Computed values

| crystal | symmetry | case | functional | theoretical band-gap energy [eV] | lab value |
|---|---|---|---|---|---|
| wurtzite GaAs | P63mc | (10-10) surface, 10.4 Å film | HSE06@PBE | 1.61 | bulk GaAs (ZnS type, F-43m): band gap 1.35 eV (298 K) |
| SnSSe | Cm | - | HSE06@PBE | 1.34 | SnSSe (alloy, P-3m1): band gap 1.59 eV (nanostructure, diffuse reflectance) |
| 2H-AlN | - | (10-10) surface, 5.4 Å film | HSE06@PBE | 3.82 | bulk AlN (hexagonal, P63mc): band gap 6.0 eV |
| PdNiSi2 (palladium nickel silicide) | P21/m | (010) surface, 10.1 Å film | LDA | 0.00 | - |
| InGaSe2 (indium gallium selenide) | P3m1 | - | r2SCAN | 0.77 | - |
| TaTe2 (tantalum telluride) | - | 2D form | PBE | 0.00 | - |
| LaGaTe3 | P3m1 | - | HSE06 | 0.73 | - |
| wurtzite AlP | P63mc | (11-20) surface, 7.7 Å film | HSE06 | 2.61 | bulk AlP (zincblende, F-43m): band gap 2.45 eV (298 K, indirect) |
| Pb5S2Se2Te | R-3m | (11-20) surface, 8.6 Å film | PBE | 1.13 | - |
| hcp Ru | - | (10-10) surface, 9.4 Å film | LDA | 0.00 | bulk Ru (hexagonal, P63/mmc): band gap 0 eV (a metal, no gap) |
| Al4GeO8 | C2/m | (001) surface, 15.2 Å film | LAK | 2.94 | - |
| Y2ScInN4 | C2/m | (010) surface, 6.7 Å film | PBE | 0.92 | - |
| AlCu | - | (100) film, about 9 Å thick, with Ni for the outermost Al | PBEsol | 0.00 | - |
| Hg5SeTe4 | Cm | - | PBEsol | 0.00 | - |
| fcc Ag | - | (001) surface, 12.2 Å film | r2SCAN | 0.00 | bulk Ag (Fm-3m): band gap 0 eV (a metal, no gap) |
| AlInAsSb | R3m | (11-20) surface, 4.3 Å film | PBE+D3 | 1.51 | - |